Simulation summary

When Mg2CdZnO4 (No. 99) is calculated with AM05, the directionally averaged hole effective mass (harmonic mean) is 0.667 m0.

When In2GaAl3N6 (Cm) (-1.2% uniaxial strain along [100]) is calculated with DFT (PBEsol), the volume per atom is 12.1 Å^3/atom.

We ran PET-OMat-S (machine-learned potential) on FeB-type ZrSi and found that its volume per atom is 17.7 Å^3/atom. Experiment gives it a volume of 17.41 Å³/atom (diffraction).

When HfSnO4 (Cmmm) (+3% shear strain between [010] and [001]) is calculated with PET-OMat-S (machine-learned potential), the E_strain is 3.165 meV per atom and the σ_shear is 2.652 GPa.

When TaW2Mo2C5 (No. 156) (P3m1 ordered phase, 20% dissimilar pairs) is calculated with DFT (r2SCAN), the volume per atom is 10.6 Å^3/atom.

When LiInPI (R3m) is calculated with PBE+D3(BJ), the calculated min. direct gap is 0.987 eV.

When RuCoAl2 (No. 123) (under uniaxial strain of +2% in the [110] direction) is calculated with PET-OMat-S (machine-learned potential), the volume per atom is 12.8 Å^3/atom.

When Pb3SnTi2O9 (No. 123) is calculated with DFT (PBE), the directionally averaged hole effective mass (harmonic mean) is 0.467 m0.

We ran DFT (LDA) on MoHfS4 (No. 187) and found that its single-crystal elastic constant C33 is 64.69 GPa, its single-crystal elastic constant C44 is 11.12 GPa and its polycrystalline Poisson's ratio ν (Hill average) is 0.294.

We ran DFT (LDA) on In2PSb (No. 115) (remark: without LO-TO splitting) and found that its maximum zone-center phonon frequency (no LO-TO splitting) is 286 cm^-1.

When WMo3 (No. 65) ([010] axis strained by -4.5%, remaining dimensions unchanged) is calculated with PET-OMAD-S (machine-learned potential) (remark: without LO-TO splitting), the maximum zone-center phonon frequency (no LO-TO splitting) is 280 cm^-1.

When Li3SbO4 (Pmn21) is calculated with HSEsol, the calculated bandgap energy is 4.41 eV.

We ran mBJ on SnGeO3 (No. 38) and found that its average electron effective mass is 0.40 m0.

We ran DFT (PBEsol) on 4H-SiC (P63mc) (+2% uniaxial strain along [11-20]) and found that its E_strain is 5.441 meV per atom and its longitudinal stress in uniaxial tension (+) or compression (−) is 8.833 GPa.

We ran DFT (r2SCAN) on wurtzite InP (under uniaxial strain of +3% in the [0001] direction) and found that its directionally averaged hole effective mass (harmonic mean) is 0.180 m0, its E_strain is 8.532 meV per atom and its longitudinal stress in uniaxial tension (+) or compression (−) is 3.522 GPa. When InP (P63mc) is measured, the hole mass is 0.25 m_e (nanostructure, in the basal plane, magneto-photoluminescence up to 29 T).

We ran HSE06@PBE on alpha-NaAlO2 (No. 166) (-1.2% (0001) biaxial strain) and found that its calculated min. direct gap is 6.597 eV.

We ran MACE-MPA-0 (machine-learned potential) on Ti2N2O (No. 9) and found that its heat of formation is -1.92 eV atom⁻¹.

When TaSi2CGe2 (No. 156) is calculated with PET-OMAD-S (machine-learned potential) (remark: without LO-TO splitting), the maximum zone-center phonon frequency (no LO-TO splitting) is 772 cm^-1.

When WS2 (No. 194) (under biaxial strain of +2% in the (0001) plane, other dimensions fixed) is calculated with PBE+D3(BJ), the ε(0) is 11.8.

We ran DFT (PBEsol) on SnGe (No. 51) and found that its longest Sn–neighbour distance in the first coordination sphere is 2.778 angstrom.

When Cd3HgS3Se (No. 6) (under uniaxial strain of -1.5% in the [001] direction) is calculated with DFT (PBEsol), the directionally averaged hole effective mass (harmonic mean) is 0.151 m0, the E_strain is 0.927 meV per atom and the longitudinal stress in uniaxial tension (+) or compression (−) is -0.677 GPa.

We ran optB86b-vdW on Rb2Sn2H5Br (No. 123) (under an applied pressure of 1 GPa) and found that its calculated bandgap energy is 0.00 eV.

We ran HSE06@PBE on GeSn2ZnO4 (No. 129) and found that its calculated bandgap energy is 1.56 eV.

When Ti2NbN3 (No. 139) (+1.2% (001) biaxial strain) is calculated with DFT (PBEsol), the a-axis length is 3.060 angstrom, the unit cell dimension c is 12.72 angstrom, the volumetric mass density is 6.430 g/cm3, the average nearest-neighbor distance ⟨dNN⟩ is 2.090 angstrom, the shortest Nb–neighbor distance in the first coordination shell is 2.158 angstrom and the longest Nb–neighbour distance in the first coordination sphere is 2.164 angstrom.

When Ca4Al6O12S (I-43m) is calculated with PBE0@PBE, the calculated bandgap energy is 5.53 eV.

When WS3 (No. 191) (under an applied pressure of 3 GPa) is calculated with DFT (PBEsol), the a-axis length is 8.909 angstrom, the unit cell dimension c is 4.589 angstrom, the volumetric mass density is 4.423 g/cm3, the average nearest-neighbor distance ⟨dNN⟩ is 2.301 angstrom, the shortest S–neighbor distance in the first coordination shell is 2.294 angstrom and the longest S–neighbour distance in the first coordination sphere is 2.307 angstrom.

When ReFeCoNi (Pmmm) is calculated with DFT (PBE) (remark: not the ground state), the calculated bandgap energy is 0.00 eV.

When GaAlNP (P3m1) (+2% biaxial strain in the (0001) plane) is calculated with DFT (LDA), the E_strain is 9.000 meV per atom and the mean biaxial stress (tension positive) is 4.808 GPa.

We ran DFT (PBEsol) on Ti4CN (No. 119) (under biaxial strain of +1% in the (001) plane, other dimensions fixed) and found that its average DOS within approximately ±0.2 eV of the Fermi level is 0.543 states/eV per atom, its E_strain is 3.852 meV per atom and its mean biaxial stress (tension positive) is 4.842 GPa.

We ran DFT (PBEsol) on CoPd3Ni2 (No. 38) and found that its average DOS within approximately ±0.2 eV of the Fermi level is 1.482 states/eV per atom, its DOS spin polarization near EF is -78.38 % and its largest local spin magnetic moment μ_spin is 1.993 μB.

We ran PW91+SOC on NbAg (Cmmm) (on the lattice of MoAg) and found that its average DOS within approximately ±0.2 eV of the Fermi level is 0.848 states/eV per atom and its Fermi velocity averaged over the Fermi surface is 5.545 10⁵ m/s.

We ran HSE06@PBE on Ca3PbF8 (No. 123) and found that its calculated bandgap energy is 6.05 eV.